| crystal | symmetry | case | theory | remark | result | measured |
|---|---|---|---|---|---|---|
| MoZrHf2N4 | P3m1, no. 156 | pressurized to 5 GPa | DFT (r2SCAN) | - | density of states within about 0.2 eV of the Fermi energy 0.367 states/eV per atom | - |
| ordered Na0.5Li0.5FeP | P4mm, no. 99 | +0.5% isotropic strain within the (001) plane | DFT (PBE) | - | density of states within about 0.2 eV of the Fermi energy 0.437 states/eV per atom | - |
| MoAl | Cmmm, no. 65 | in the unit cell of WMo | rev-vdW-DF2 | - | density of states within about 0.2 eV of the Fermi energy 0.465 states/eV per atom | - |
| ZrN | P63/mmc | +3% biaxial strain in the (0001) plane, other dimensions held | DFT (r2SCAN) | - | density of states within about 0.2 eV of the Fermi energy 0.258 states/eV per atom; strain energy per atom 40.88 meV/atom; mean in-plane normal stress in the tension-positive convention 17.33 GPa | - |
| Ta3Hf2C5 | C2/m, no. 12 | in the unit cell of Ti2Ta3C5 | DFT (r2SCAN) | - | density of states within about 0.2 eV of the Fermi energy 0.233 states/eV per atom | - |
| Re3B | Cmcm, no. 63 | - | DFT (PBE) | - | density of states within about 0.2 eV of the Fermi energy 0.573 states/eV per atom | - |
| ferrous oxide (FeO) | C2/m, no. 12 | - | DFT (PBE) | - | density of states within about 0.2 eV of the Fermi energy 0.600 states/eV per atom; spin polarization around the Fermi energy -19.57 %; largest atomic spin magnetic moment 3.224 μ_B | FeO (Fm-3m): ordered moment = 4.03 μB (for Fe, for the composition Fe₀.₉₉O, at 8 K, by neutron diffraction, on a powder) |
| W3GeSi5 | Imm2, no. 44 | - | TPSS | doubtful | density of states within about 0.2 eV of the Fermi energy 0.101 states/eV per atom | - |
| Ti3Ru5 | Im-3m | on the lattice of Ti3Fe5 | PW91 | - | density of states within about 0.2 eV of the Fermi energy 0.916 states/eV per atom; spin polarization around the Fermi energy -9.04 %; largest atomic spin magnetic moment 0.508 μ_B | - |
| 1T-rhodium ditelluride | - | biaxially strained by +2.4% in the (0001) plane, cell otherwise fixed | DFT (PBE) | - | density of states within about 0.2 eV of the Fermi energy 0.563 states/eV per atom; average Fermi velocity 6.011 10⁵ m/s; strain energy per atom 13.05 meV/atom; mean in-plane normal stress in the tension-positive convention 2.968 GPa | - |
| La2PtO4 | I4/mmm | at 2 GPa | DFT (r2SCAN) | doubtful | density of states within about 0.2 eV of the Fermi energy 0.208 states/eV per atom | - |
| InZnMn6C2 | P4/mmm, no. 123 | - | WC | - | density of states within about 0.2 eV of the Fermi energy 0.955 states/eV per atom; spin polarization around the Fermi energy -42.24 %; largest atomic spin magnetic moment 1.728 μ_B | - |
| SnGe9 | Imm2 | +2.25% uniaxial strain along [100], other dimensions held | DFT (LDA) | - | density of states within about 0.2 eV of the Fermi energy 0.036 states/eV per atom | - |
| ZnSiSe3 | - | sheet | DFT (r2SCAN) | - | density of states within about 0.2 eV of the Fermi energy 0.211 states/eV per atom | - |
| MgCuO2 | P-6m2 | +1% biaxial strain in the (0001) plane | DFT (r2SCAN) | - | density of states within about 0.2 eV of the Fermi energy 0.430 states/eV per atom; average Fermi velocity 2.855 10⁵ m/s; mean in-plane normal stress in the tension-positive convention 2.242 GPa | - |
| Ga3AlN2As2 | Cmm2 | +1% biaxial strain in the (001) plane | DFT (PBEsol) | - | density of states within about 0.2 eV of the Fermi energy 0.118 states/eV per atom; strain energy per atom 1.179 meV/atom; mean in-plane normal stress in the tension-positive convention 1.336 GPa | - |
| NbScPS2 | R3m, no. 160 | biaxially strained by -1.5% in the (0001) plane, cell otherwise fixed | optB88-vdW | - | density of states within about 0.2 eV of the Fermi energy 0.453 states/eV per atom; strain energy per atom 5.184 meV/atom; mean in-plane normal stress in the tension-positive convention -2.989 GPa | - |
| RuCo | P3m1, no. 156 | - | DFT (PBE) | - | density of states within about 0.2 eV of the Fermi energy 1.417 states/eV per atom; spin polarization around the Fermi energy -18.04 %; largest atomic spin magnetic moment 1.591 μ_B | - |
| SnTi3 | Pm-3m, no. 221 | - | WC | - | density of states within about 0.2 eV of the Fermi energy 1.371 states/eV per atom; G_VRH 34.75 GPa; polycrystalline Young's modulus (Hill) 95.32 GPa; C11 132.0 GPa; C12 119.4 GPa; C44 87.83 GPa | - |
| WTiCSi | R3m, no. 160 | - | DFT (r2SCAN) | - | density of states within about 0.2 eV of the Fermi energy 0.703 states/eV per atom; average Fermi velocity 3.885 10⁵ m/s | - |
| PtSnTe4 | C2/m, no. 12 | - | optB88-vdW | - | density of states within about 0.2 eV of the Fermi energy 0.441 states/eV per atom | - |
| PbTaSe2 | P-6m2, no. 187 | -3% uniaxial deformation along [11-20], cell otherwise fixed | DFT (LDA) | - | density of states within about 0.2 eV of the Fermi energy 0.399 states/eV per atom; average Fermi velocity 5.034 10⁵ m/s; σ (uniaxial, tension positive) -4.872 GPa | - |
| NiZrHf2Si4 | Pm, no. 6 | +2% uniaxial deformation along [010], cell otherwise fixed | optB88-vdW | - | density of states within about 0.2 eV of the Fermi energy 0.519 states/eV per atom | - |
| kappa-carbide AlFe3C | - | +1.5% [001] uniaxial strain | DFT (PBEsol) | - | density of states within about 0.2 eV of the Fermi energy 0.980 states/eV per atom; spin polarization around the Fermi energy -54.27 %; largest atomic spin magnetic moment 1.072 μ_B; strain energy per atom 2.902 meV/atom; σ (uniaxial, tension positive) 6.298 GPa | - |
| CdSc | Pm-3m, no. 221 | in the unit cell of ScAg | PBEsol+SOC | - | density of states within about 0.2 eV of the Fermi energy 1.079 states/eV per atom; average Fermi velocity 3.143 10⁵ m/s | - |
| Ti3CN2 | P-3m1, no. 164 | - | DFT (LDA) | - | density of states within about 0.2 eV of the Fermi energy 0.391 states/eV per atom | - |
| NbWAl6 | P4/mmm | - | DFT (r2SCAN) | - | density of states within about 0.2 eV of the Fermi energy 0.389 states/eV per atom | - |
| Ag3Cu3Sb2 | Pmm2 | - | RPBE | - | density of states within about 0.2 eV of the Fermi energy 0.268 states/eV per atom | - |
| Al3CuCo | P3m1, no. 156 | - | DFT (PBE) | - | density of states within about 0.2 eV of the Fermi energy 0.273 states/eV per atom | - |
| IrWO4 | Cmmm, no. 65 | - | revTPSS | - | density of states within about 0.2 eV of the Fermi energy 0.258 states/eV per atom | - |
| Ga4Te | P-421c, no. 114 | - | DFT (PBEsol) | - | density of states within about 0.2 eV of the Fermi energy 0.439 states/eV per atom | - |
| ordered Hf0.2Ti0.8N | I4/m, no. 87 | - | DFT (r2SCAN) | - | density of states within about 0.2 eV of the Fermi energy 0.439 states/eV per atom | - |